Computed values

Calculations on Cd2Zn3S2Te3 (space group R3m) with HSE06 hybrid DFT yield a computed smallest direct gap of 0.979 eV.
Calculations on Sr3ZnO4 (space group Amm2) (on the lattice of Ba3ZnO4) with r2SCAN meta-GGA yield a computed smallest direct gap of 1.951 eV.
Calculations on cubic antiperovskite Ba3SnO (+1.5% (001) biaxial strain) with r2SCAN+SOC yield a volume of 33.4 Å³ per atom. In experiments on unstrained Ba3SnO (Pm-3m), the volume is 32.34 Å³/atom (diffraction).
Calculations on BaPtO3 (space group P63/mmc) with WC yield a computed band gap of 1.73 eV.